{"compound": "Ti2Sr3GeO9", "space_group": "P-3m1, #164", "method": "GGA-PBEsol", "cell volume per atom [Å³/atom]": 11.5}
{"compound": "CoCa3C4", "space_group": "C2/m, #12", "system": "+1% equibiaxial strain in (100)", "method": "GGA-PBEsol", "remark": "doubtful: the cell may not be fully relaxed; without LO-TO splitting", "top zone-centre optical mode [cm⁻¹]": 1620}
{"compound": "RuSeF", "space_group": "P3m1", "method": "HSE", "remark": "doubtful", "calculated VBM–CBM gap [eV]": 0.91}
{"compound": "Hg5Be2Te7", "space_group": "R3m, #160", "method": "HSE", "electron band mass [m₀]": 0.04}
{"compound": "PbAlO3", "space_group": "P-31m, #162", "method": "HSE", "calculated E_g^dir [eV]": 1.246}
{"compound": "SnZrHfS6", "space_group": "R3, #146", "method": "vdW-DF2", "cell volume per atom [Å³/atom]": 25.2}
{"compound": "ZnPtSi4N4", "space_group": "P4_2/mcm, #132", "method": "HSE", "remark": "without LO-TO splitting", "top zone-centre optical mode [cm⁻¹]": 1374}
{"compound": "theta-Al2O3", "system": "uniaxial [010] strain of -0.5%", "method": "r²SCAN", "strain energy per atom [meV atom⁻¹]": 0.275, "tension-positive uniaxial stress [GPa]": -1.893}
{"compound": "Cu2PS4", "space_group": "I-42m, #121", "system": "-1.2% equibiaxial strain in (001)", "method": "LDA", "near-Fermi-level density of states (DOS, window half-width ≈ 0.2 eV) [states/eV per atom]": 0.925}
{"compound": "antiperovskite Co4N", "system": "+2.4% equibiaxial strain in (001)", "method": "LDA", "net magnetization [μB per atom]": 1.21}
{"compound": "AlInPAs", "space_group": "Pmm2, #25", "method": "PET-MAD-S 1.6 (machine-learned potential)", "cell volume per atom [Å³/atom]": 24.2}
{"compound": "Y2ScRh3Ni3In3", "space_group": "Imm2", "system": "+0.5% biaxial strain in the (010) plane", "method": "r²SCAN", "maximum first-shell Rh–neighbour separation r_max [Å]": 3.437, "strain component in the direction normal to (010) [%]": -0.526}
{"compound": "Cu2ZrSc3", "space_group": "P4/mmm, #123", "system": "-1.2% equibiaxial strain in (001)", "method": "r²SCAN", "lowest Γ-point phonon frequency excluding acoustic modes (imaginary reported as negative) [cm⁻¹]": 93.89}
{"compound": "Ru2ZrLu", "space_group": "Fm-3m, #225", "method": "GGA-PBEsol", "longitudinal sound speed in the polycrystalline material [km/s]": 4.950, "polycrystalline shear wave velocity [km/s]": 2.621, "Debye temperature from elastic wave velocities [K]": 337.5}
{"compound": "Zn3Al", "space_group": "Pm-3m, #221", "system": "with the lattice vectors of AlPd3", "method": "PET-OMat-S (machine-learned potential)", "remark": "without LO-TO splitting", "top zone-centre optical mode [cm⁻¹]": 244}
{"compound": "VCu2S4", "space_group": "P-42m, #111", "method": "HSE06+D3(BJ)", "cell volume per atom [Å³/atom]": 19.4}
{"compound": "InLi2O2F", "space_group": "P-3m1, #164", "method": "PET-OMAD-S (machine-learned potential)", "lowest Γ-point phonon frequency excluding acoustic modes (imaginary reported as negative) [cm⁻¹]": 105.5}
{"compound": "LaAsO4", "space_group": "I4_1/amd, #141", "method": "HSE", "calculated density [g/cm3]": 5.144, "mean nearest-neighbour (NN) spacing [Å]": 1.816, "unit-cell parameter a [Å]": 7.403, "unit-cell parameter c [Å]": 6.547, "average distance from the As site to its 4 nearest neighbors [Å]": 1.687}
{"compound": "TaHfO4", "space_group": "I4_1md, #109", "system": "with the lattice vectors of HfVO4", "method": "r²SCAN", "calculated VBM–CBM gap [eV]": 0.00}
{"compound": "FeNi5", "space_group": "P-62m", "method": "HSE", "cell volume per atom [Å³/atom]": 11.3}
{"compound": "Li2O", "space_group": "P4_2/mnm, #136", "system": "ε_biax = -3.6% in the (110) plane, all other strains zero", "method": "GGA-PBEsol", "remark": "without LO-TO splitting", "top zone-centre optical mode [cm⁻¹]": 775, "measured": "unstrained Li2O (antifluorite, Fm-3m): highest zone-centre phonon = 520 cm⁻¹ (powder, Raman spectroscopy)"}
{"compound": "V4Zr3HfN4", "space_group": "I4mm, #107", "method": "r²SCAN", "near-Fermi-level density of states (DOS, window half-width ≈ 0.4 eV) [states/eV per atom]": 0.423}
{"compound": "PbSi7", "space_group": "Cmm2, #35", "method": "SCAN", "near-Fermi-level density of states (DOS, window half-width ≈ 0.2 eV) [states/eV per atom]": 0.067}
{"compound": "RuYCsH6", "space_group": "F-43m, #216", "method": "PBE0", "remark": "without LO-TO splitting", "top zone-centre optical mode [cm⁻¹]": 1747}
{"compound": "Ni2W", "space_group": "P6/mmm, #191", "method": "BEEF-vdW", "remark": "without LO-TO splitting", "top zone-centre optical mode [cm⁻¹]": 312}
{"compound": "Al4NP2Bi", "space_group": "Pmm2, #25", "method": "r²SCAN", "remark": "without LO-TO splitting", "top zone-centre optical mode [cm⁻¹]": 493}
{"compound": "TiSc2Se4", "space_group": "Cmmm, #65", "method": "HISS", "net magnetization [μB per atom]": 0.22}
{"compound": "Ti4GaSn", "space_group": "P-6m2", "system": "-3% biaxial strain in the (11-20) plane", "method": "r²SCAN", "cell volume per atom [Å³/atom]": 16.4}
{"compound": "WMo3Ti2C3", "space_group": "P3m1, #156", "method": "HSE", "heat of formation [eV atom⁻¹]": -0.42}
{"compound": "Cu3K3P2", "space_group": "R-3m, #166", "system": "under 4 GPa", "method": "WC", "remark": "without LO-TO splitting", "top zone-centre optical mode [cm⁻¹]": 413}
{"compound": "BaIn2P2", "space_group": "R-3m", "method": "GGA-PBEsol", "remark": "without LO-TO splitting", "top zone-centre optical mode [cm⁻¹]": 261}
{"compound": "NiCoRh4La2B2", "space_group": "I4/mmm, #139", "method": "r²SCAN", "lowest Γ-point phonon frequency excluding acoustic modes (imaginary reported as negative) [cm⁻¹]": 60.41}